First-principles data

Q: What does GGA-PBEsol give for GeSiCSn (P3m1) (uniaxial strain ∥ [0001]: +1.2%)?
A: The unit-cell parameter a is 3.699 angstrom, the c-axis lattice parameter is 6.248 angstrom, the D_calc is 5.191 g/cm^3, the average nearest-neighbor distance ⟨dNN⟩ is 2.106 angstrom, the minimum first-shell coordination distance d_min of Sn is 2.257 angstrom and the distance from Sn to its farthest first-shell neighbor is 2.257 angstrom.

Task: estimate the PET-OMat-S (machine-learned potential) result for Sc2InN3 (I4/mmm).
Answer: elastic stiffness constant C44 125.0 GPa, Hill-averaged Poisson ratio 0.231, polycrystalline longitudinal sound velocity 7.698 km/s, transverse elastic wave velocity in the polycrystal 4.552 km/s and elastic-constant Debye temperature TD 654.6 K

Q: What does GGA-PBEsol give for ordered Sn0.2Si0.8C (P3m1) (remark: without LO-TO splitting)?
A: The highest optical phonon frequency at Γ is 915 cm-1.

Task: estimate the PET-OMat-S (machine-learned potential) result for SrLaGaO4 (I4mm) (+1.5% biaxial strain in the (110) plane).
Answer: strain energy Es 4.737 meV/atom and half-trace of the in-plane stress tensor (compression negative) 3.575 GPa

Task: estimate the PET-OMat-S (machine-learned potential) result for CdMnSe2 (Cm).
Answer: GH 13.02 GPa, Young's modulus (Voigt–Reuss–Hill average) 35.67 GPa, Hill-averaged Poisson ratio 0.370, polycrystalline longitudinal sound velocity 3.597 km/s, transverse elastic wave velocity in the polycrystal 1.636 km/s and elastic-constant Debye temperature TD 181.3 K

Task: estimate the GGA-PBEsol result for CdCu3O4 (Cm).
Answer: D_calc 6.324 g/cm^3, average nearest-neighbor distance ⟨dNN⟩ 1.942 angstrom, unit-cell parameter a 10.93 angstrom, lattice parameter b 6.242 angstrom, c-axis lattice parameter 7.762 angstrom and β angle of the conventional unit cell 133.3 deg

Q: What does MACE-MPA-0+D3(BJ) (machine-learned potential) give for cubic BaTiO3 (Pm-3m) (started as Pm-3m)?
A: The atomic volume is 12.9 Å3/atom.
Experiment gives BaTiO3 (Pm-3m) a volume of 13.61 Å³/atom (diffraction).

Q: What does GGA-PBEsol give for ordered SnCd0.5Hg0.5Te2 (Cm)?
A: The ΔEf is -0.20 eV atom⁻¹.